DFT results

r²SCAN predicts that the (11-20) surface of Nb2MoCN2 [P-6m2] (4.4 Å film) has a computed Eg of 0.00 eV.

PBE gives the (11-20) face of Pd1 Si1 Ti4 [P-6m2, hexagonal] (film 6.7 angstroms in thickness) a computed Eg of 0.00 eV.

PBEsol+D3(BJ) gives the (10-10) surface of AlIn2Ga3As6 [P31m] (6.1 Å film) a computed Eg of 0.76 eV.

RPBE gives the (100) face of Ge1 Pt2 Si1 [Pmma, orthorhombic] (film 7.5 angstroms in thickness) a computed Eg of 0.00 eV.

PBE+D3 predicts that a two-dimensional crystal of Ge1 S1 Se1 [P2/m, monoclinic] (thickness of 2 layers) has a computed Eg of 0.00 eV.

HSE06@PBE predicts that the silver selenide Ag2Se [Cmcm, orthorhombic] (remark: doubtful: the step to a band edge, which was taken from another method's bands, may not hold here) has a computed Eg of 1.13 eV. Experiment gives Ag2Se (P212121) a band gap of 0.2 eV (polycrystal).

r²SCAN predicts that Ge1 N2 O1 Si1 [P21, monoclinic] has a computed Eg of 4.47 eV.

PBEsol gives the (11-20) face of indium gallium aluminum phosphide In2Ga2AlP5 [R3m, rhombohedral] (film 6.0 angstroms in thickness) a computed Eg of 0.46 eV.

r²SCAN predicts that the (11-20) face of Mg1 Pb1 Se1 Te1 [R3m, rhombohedral] (film 8.5 angstroms in thickness) has a computed Eg of 1.93 eV.

PBE0 predicts that As2 Mg6 P1 Sb1 [Fmm2, orthorhombic] has a computed Eg of 2.29 eV.

LDA predicts that Al3 As1 In1 N2 P1 [Pm, monoclinic] has a computed Eg of 0.00 eV.

PBEsol gives the (11-20) surface of pilsenite (Bi4Te3) [R-3m] (6.7 Å film) a computed Eg of 0.00 eV.

GW (G0W0@PBE) gives the cesium palladium chloride Cs2PdCl6 [Fm-3m, cubic] a computed Eg of 3.74 eV.

PBE gives Pb2 S1 Te1 [P4/mmm, tetragonal] a computed Eg of 0.15 eV.

r²SCAN gives the (100) face of intermetallic LiSc [P4/nmm, tetragonal] (film 6.4 angstroms in thickness) a computed Eg of 0.00 eV.

HSE06 gives the (11-20) surface of Zn2AsBr [R3m] (8.1 Å film) a computed Eg of 2.11 eV.